1. MoNbCN (R3m): vdW-DF volume 11.3 Å³/atom
2. LaCrGe3 (P63/mmc), +1.5% biaxial strain in the (11-20) plane: PET-OMat-S (machine-learned potential) volume 19.7 Å³/atom; vs observed: unstrained LaCrGe3 (P63/mmc): volume = 19.20 Å³/atom (295 K, diffraction)